Task: estimate the MACE-MPA-0 (machine-learned potential) result for GeSiC (P3m1) (-3% [0001] uniaxial strain).
Answer: volume 14.0 Å³ per atom

Q: What does HSE06+D3(BJ) give for HfTi2S6 (P-31m)?
A: The calculated band gap is 0.75 eV.

Q: What does r2SCAN give for KLiSn2Br6 (R3)?
A: The electron effective mass is 0.74 electron masses.

Q: What does r2SCAN give for Sr5MgO6 (C2/m) (under biaxial strain of +1% in the (100) plane) (remark: without LO-TO splitting)?
A: The highest zone-center phonon is 458 cm⁻¹.

Q: What does LDA give for MgBe2F6 (P-31m)?
A: The electron effective mass is 0.59 electron masses.

Q: What does HSE12s give for MgTiPtCu (F-43m)?
A: The density of states within about 0.2 eV of the Fermi level is 0.614 states/eV per atom and the mean Fermi velocity is 4.106 10⁵ m/s.

Q: What does SCAN give for Mg4ZrAg (P4/mmm)?
A: The calculated band gap is 0.00 eV.

Task: estimate the HSE06 result for Rb2ScAgCl6 (Fm-3m).
Answer: calculated smallest direct gap 5.004 eV

Q: What does LAK give for palladium (Pd) (under biaxial strain of -0.8% in the (110) plane)?
A: The density of states within about 0.2 eV of the Fermi level is 2.314 states/eV per atom, the mean Fermi velocity is 2.610 10⁵ m/s, the Drude plasma energy (mean over directions) is 6.586 eV, the resistivity times mean free path, ρλ (mean over directions) is 5.235 10⁻¹⁶ Ω m², the energy relative to the unstrained cell is 0.890 meV/atom and the mean in-plane stress, positive in tension is -1.208 GPa.
Experiment gives unstrained Pd (Fm-3m) a plasma energy of 5.46 eV (Drude fit by eye to infrared optical constants).

Task: estimate the HSE06 result for Mg2CdHgTe4 (P3m1) (+2% biaxial strain in the (0001) plane).
Answer: lowest optical phonon at the zone centre (negative if imaginary) 23.62 cm⁻¹

Q: What does vdW-DF-cx give for vanadium ditelluride (VTe2) (P-6m2) (remark: doubtful: it includes the strain energy of another functional's geometry)?
A: The formation energy is -0.28 eV per atom.

Q: What does PBEsol give for BaBi2Al2O7 (R32) (under biaxial strain of -1.5% in the (0001) plane)?
A: The calculated band gap is 3.28 eV.

Q: What does HSE06 give for PdCu5 (P-62m) (lattice parameters set to PdZn5 values)?
A: The calculated band gap is 0.00 eV.

Q: What does PET-MAD-S 1.6 (machine-learned potential) give for Hf2TiAg (P4/mmm)?
A: The bulk modulus is 106 GPa.

Q: What does HSE06 give for AgCu5 (P4/mmm) (-1.5% [110] uniaxial strain)?
A: The density of states within about 0.2 eV of the Fermi level is 0.232 states/eV per atom.

Task: estimate the r2SCAN result for Ge2Si3 (Imma).
Answer: bulk modulus 85 GPa

Q: What does HSE06 give for Zn6S3SeTe2 (P3m1)?
A: The formation energy is -0.78 eV per atom.

Q: What does DD-RSH-CAM give for CdAl2SeTe3 (P1) (+3% [010] uniaxial strain)?
A: The calculated band gap is 2.63 eV.

Task: estimate the SevenNet-l3i5 (machine-learned potential) result for KBa2SbO5 (Immm).
Answer: volume 18.3 Å³ per atom

Q: What does PBEsol give for Pd3Pt (I4/mmm) (lattice parameters set to Rh3Pt values)?
A: The resistivity from phonons at 300 K (in the basal plane) is 8.366 μΩ cm, the resistivity from phonons at 300 K (along c) is 10.58 μΩ cm, the electron-phonon coupling constant λ is 0.357 and the electrons' mean free path at 300 K is 6.618 nm.

Q: What does HSE06 give for BaCaBiTaO6 (Cm)?
A: The calculated smallest direct gap is 4.055 eV.

Task: estimate the vdW-DF-C09 result for Mg2CdZnSe2S2 (Cm).
Answer: electron effective mass 0.17 electron masses

Task: estimate the r²SCAN+D3(BJ) result for In2SeS (Pmn21).
Answer: calculated smallest direct gap 1.844 eV

Q: What does HSE06 give for SrB2S4 (Cccm)?
A: The calculated band gap is 3.47 eV.